First-principles data

Crystal  Space group  System  experimental value  Functional  Remark  Result
SrMnIrAs2  F222  +1.6% axial strain in the [001] direction  -  optPBE-vdW  -  DOS near EF (about ±0.4 eV) 0.523 states/eV per atom; largest on-site spin moment 2.724 μB; E(ε) − E(0) 0.589 meV/atom; tension-positive uniaxial stress 0.705 GPa
Lu2AsTe  P6_3/mmc  fixed Sc2AsTe cell  -  PBEsol  -  DOS near EF (about ±0.2 eV) 0.382 states/eV per atom; modulus of rigidity (Hill average) 62.91 GPa; modulus of elasticity (Hill average) 160.1 GPa; elastic stiffness constant C11 170.7 GPa; elastic stiffness constant C12 78.79 GPa; elastic stiffness constant C13 94.59 GPa
FeNi6Ge  P4/mmm  -  -  MACE-MPA-0 (machine-learned potential)  -  volume 11.3 Å³ per atom
BeCd3SeTe3  Cm  -  -  HSE06  -  formation energy -0.56 eV/atom
diphosphorus triselenide  P-3m1  fixed As2Se3 cell  -  LDA  -  calculated band gap 0.00 eV
Pb3HgTe4  R-3m  -  -  HLE17  -  calculated smallest direct gap 0.961 eV
Cu2Au3Sn  Cmmm  -  -  HSE06  -  DOS near EF (about ±0.2 eV) 0.252 states/eV per atom; modulus of rigidity (Hill average) 18.10 GPa; modulus of elasticity (Hill average) 51.64 GPa; Hill-averaged Poisson ratio 0.427; longitudinal acoustic velocity (polycrystalline average) 3.196 km/s; transverse sound velocity vt of the polycrystalline aggregate 1.141 km/s
Ta3Ni  Pm-3n  -  -  PBEsol  -  bulk modulus K 219 GPa
C5H9NO6S  P-1  +3% strain along [001], no Poisson relaxation  -  LDA  doubtful  effective mass of electrons 6.30 mₑ
Y5CuIn4  P4/mmm  -  -  AM05  doubtful: it includes the strain energy of another functional's geometry  formation energy -0.47 eV/atom
Zr2PdNiSi4  Pm  -  -  r2SCAN  -  DOS near EF (about ±0.2 eV) 0.517 states/eV per atom
InGa3N2As2  R3m  8 GPa  -  r2SCAN  -  volume 16.6 Å³ per atom
Fe3Ni  Immm  2 GPa  -  r2SCAN  -  DOS near EF (about ±0.2 eV) 0.778 states/eV per atom; mean magnitude of the group velocity on the Fermi surface 3.392 10⁵ m/s; spin polarisation in the vicinity of the Fermi level -65.46 %; largest on-site spin moment 2.887 μB
MgAl2O4  R3m  -  MgAl2O4 (Fd-3m): volume = 9.42 Å³/atom (diffraction)  r2SCAN  -  volume 9.4 Å³ per atom
yttrium dodecaboride  Fm-3m  -  -  PBEsol  -  DOS near EF (about ±0.4 eV) 0.076 states/eV per atom
magnesium orthogermanate  Imma  -  -  PBEsol  -  formation energy -2.40 eV/atom